With r²SCAN+D3, we obtain for Sc2Al (P63/mmc) a lattice constant a of 4.861 Å and a lattice constant c of 6.122 Å. In experiments on it, a = 4.888, c = 6.166 Å (Ni2In type, powder, X-ray diffraction).

With r2SCAN, we obtain for pyrite-type SiP$_2$ (Pa-3) a volume of 15.6 Å³/atom. In the lab, it shows a volume of 15.28 Å³/atom (diffraction).